Calculated properties

## Nb3Si2 (space group P4/mbm)
r²SCAN results
thermal expansion at 300 K (a): 7.1 ppm/K
thermal expansion at 300 K (b): 7.1 ppm/K
thermal expansion at 300 K (c): 5.3 ppm/K

## scheelite lutetium orthovanadate
r²SCAN results
thermal expansion at 300 K (a): 5.2 ppm/K
thermal expansion at 300 K (b): 5.2 ppm/K
thermal expansion at 300 K (c): 9.8 ppm/K
expt.: LuVO4 (I41/amd): linear thermal expansion coefficient 3.6 10⁻⁶/K (in the basal plane, 298 to 1273 K, high-temperature powder XRD); LuVO4 (zircon, I41/amd): linear thermal expansion coefficient 11.8 10⁻⁶/K (along c, 298 to 1273 K, high-temperature XRD)

## orthorhombic CaVO3 (space group Pnma, orthorhombic)
r²SCAN+U results
thermal expansion at 300 K (a): 11.2 ppm/K
thermal expansion at 300 K (b): -1.2 ppm/K
thermal expansion at 300 K (c): 13.8 ppm/K

## orthorhombic cobalt orthovanadate (Co3V2O8) (space group Cmc2_1, orthorhombic)
r²SCAN+U results
thermal expansion at 300 K (a): 13.0 ppm/K
thermal expansion at 300 K (b): 5.9 ppm/K
thermal expansion at 300 K (c): 4.3 ppm/K
expt.: Co3V2O8 (Cmce): linear thermal expansion coefficient 7.5 10⁻⁶/K (295 K)

## triclinic Hf3TiO8 (space group P-1, triclinic)
r²SCAN results
thermal expansion at 300 K (a): 8.4 ppm/K
thermal expansion at 300 K (b): 17.3 ppm/K
thermal expansion at 300 K (c): -2.6 ppm/K

## monoclinic Y2Al3Si2 (space group C2/m, monoclinic)
r²SCAN results
thermal expansion at 300 K (a): 13.9 ppm/K
thermal expansion at 300 K (b): 10.3 ppm/K
thermal expansion at 300 K (c): 12.9 ppm/K

## trigonal MnCoGe (space group P3m1, trigonal)
r²SCAN results
thermal expansion at 300 K (a): 14.2 ppm/K
thermal expansion at 300 K (b): 14.2 ppm/K
thermal expansion at 300 K (c): 5.0 ppm/K

## monoclinic Gd2MoO6
r²SCAN results
thermal expansion at 300 K (a): 11.5 ppm/K
thermal expansion at 300 K (b): 10.6 ppm/K
thermal expansion at 300 K (c): 10.0 ppm/K

## hexagonal Ni2Mo3O8 (space group P6_3mc, hexagonal)
r²SCAN+U results
thermal expansion at 300 K (a): 5.6 ppm/K
thermal expansion at 300 K (b): 5.6 ppm/K
thermal expansion at 300 K (c): 3.9 ppm/K

## hexagonal W3MoS8 (space group P-6m2, hexagonal)
r²SCAN+rVV10 results
thermal expansion at 300 K (a): 5.7 ppm/K
thermal expansion at 300 K (b): 5.7 ppm/K
thermal expansion at 300 K (c): 9.6 ppm/K

## 9R-barium manganite
r²SCAN+U results
thermal expansion at 300 K (a): 12.1 ppm/K
thermal expansion at 300 K (b): 12.1 ppm/K
thermal expansion at 300 K (c): 8.7 ppm/K

## delafossite silver aluminate (space group R-3m, rhombohedral)
r²SCAN results
thermal expansion at 300 K (a): 8.8 ppm/K
thermal expansion at 300 K (b): 8.8 ppm/K
thermal expansion at 300 K (c): 4.0 ppm/K